Simulation summary

BaLaO (space group P4/nmm), Se substituting for O, 1 in 8 by r²SCAN (remark: doubtful: a reported test of magnetic order or of stability may not show what is said of it) → mean density of states in a window of roughly ±0.4 eV centred on EF 1.006 states/eV per atom
B4P2AsSb (space group P-4m2, no. 115), S_As, 1 in 8 by PBEsol+D3(BJ) (remark: doubtful: it includes the strain energy of another functional's geometry) → substitution energy 0.62 eV
Ba2SrCr2O8 (space group R3m, no. 160), V_Ba⁰ (6-fold site), 26-atom cell by r2SCAN+rVV10 → mean density of states in a window of roughly ±0.4 eV centred on EF 0.263 states/eV per atom, DOS spin polarization near EF 82.64 %, total spin magnetic moment of the cell 2 μB, maximum site-projected spin moment 0.853 μB
Ag2HfCl6 (space group P-31m, no. 162), 2D slab, 1 layer by r2SCAN+D3(BJ) → formation energy per atom -1.43 eV/atom
ScTaFe4 (space group F-43m), Hf substituting for Ta, 1 in 4 by r²SCAN → substitution energy -0.60 eV
Li2TlAsSe4 (space group I-42m, no. 121) by MS-PBEl → conduction-band effective mass 0.98 m0
MgScZn3 (space group P21/m), neutral Zn vacancy (3-fold site), 40-atom cell, from the pure elements by GGA-PBEsol → defect formation enthalpy ΔHf 1.71 eV
RhPd4Zn5 (space group P4/mmm), (101) surface, 8.9 Å film by HISS → calculated energy gap 0.00 eV
ScTiIrNi(110) (space group F-43m, no. 216), 8.8 Å film by HISS+SOC → calculated energy gap 0.00 eV
Ga3P2As(010) (space group Cc, no. 9), 17.5 Å film by DFT-LDA → electron affinity χ 4.39 eV
ordered Cd0.8Zn0.2Se0.2Te0.8 (space group I-4m2, no. 119), Te_Cd⁰ (next to 2 Se and 2 Te), 30-atom cell, from the pure elements by GGA-PBEsol → defect formation enthalpy ΔHf 2.61 eV
NaCl-type SnTe, Hf_Sn, 1 in 16 by GGA-PBEsol → substitution energy 0.40 eV
IrAl3 (space group P63/mmc) by GGA-PBEsol → a-axis length 4.268 Å, length of lattice vector c 7.736 Å; vs measured: c = 7.756 Å (Na3As type)
SrCa2NSb (space group P4/mmm, no. 123) by r²SCAN → elastic stiffness constant C44 43.48 GPa, Poisson's ratio (Voigt–Reuss–Hill average) 0.172, longitudinal wave speed cL in a polycrystal 5.462 km s⁻¹, speed of sound (shear waves, polycrystal) 3.439 km s⁻¹, Debye temperature (elastic) 387.8 K
cubic Rb3Bi(110), 12.6 Å film by GGA-PBEsol → ionization potential (IP) 2.46 eV
NiAu4Ag (space group P4/mmm, no. 123) by r²SCAN → a-axis length 2.906 Å, length of lattice vector c 11.57 Å, ρ 16.23 g/cm³, average nearest-neighbour interatomic distance 2.768 Å, minimum atomic pair distance r_min 2.633 Å
CsBiSTe (space group R3m, no. 160), V_Te⁰, 28-atom cell, from the pure elements by r²SCAN → defect formation enthalpy ΔHf 1.86 eV
ordered Ta0.875Nb0.125 (space group I4/mmm, no. 139) by HSE → calculated energy gap 0.00 eV
NaLiSiH6 (space group P312, no. 149) by HSE → calculated largest spacing between adjacent energy levels near the Fermi level 3.438 eV, calculated occupied-unoccupied gap 3.438 eV
Ca2Ru3CoGe4 (space group P-4m2, no. 115), V_Ge⁰ (next to 1 Ge and 4 Ru), 30-atom cell, from the pure elements by MACE-MPA-0 (machine-learned potential) → defect formation enthalpy ΔHf 2.97 eV
Ta2AuAl(100) (space group I4/mmm, no. 139), 3.9 Å film by HSE (remark: doubtful: it includes the strain energy of another functional's geometry) → γ_surf 2.23 J/m²
LaCoAl(001) (space group P21/c, no. 14), 10.1 Å film by r2SCAN+rVV10 → work function Φ 3.18 eV
Cu2V2O7 (space group Fdd2, no. 43) by HSE (remark: not the ground state) → volume 13.0 A^3/atom; vs measured: volume 12.71 Å³/atom (diffraction)
chalcopyrite AgInSe2(110) (space group I-42d, no. 122), 6.4 Å film by WC (remark: doubtful: it includes the strain energy of another functional's geometry) → γ_surf 0.32 J/m²
CaAg6Ga4 (space group P-6m2) by r2SCAN+D3(BJ)-ATM → mean density of states in a window of roughly ±0.4 eV centred on EF 0.340 states/eV per atom
ScTi2PtN (space group I4/mcm), (100) surface, 11.4 Å film by GGA-PBEsol → work function Φ 3.10 eV
Y3CTe (space group Cmcm, no. 63) by GGA-PBEsol → wavenumber of the lowest-lying optical phonon at the Brillouin zone centre (negative if imaginary) 78.69 1/cm
CaMgGe(001) (space group P4/nmm, no. 129), 14.6 Å film by GGA-PBEsol → γ_surf 0.56 J/m²
PbTe2 (space group I4/mcm, no. 140) by GGA-PBEsol → formation energy per atom -0.19 eV/atom
AgBrCl (space group Cm, no. 8), 2D slab, 4 layers by r2SCAN+D3(BJ) (remark: doubtful) → work function Φ 6.54 eV
CsCdBrCl2 (space group P4/mmm, no. 123) by r²SCAN → volume 30.8 A^3/atom
Mo6CoAg (space group Pm-3, no. 200), In_Ag, 1 in 4 by r²SCAN (remark: doubtful) → substitution energy -0.91 eV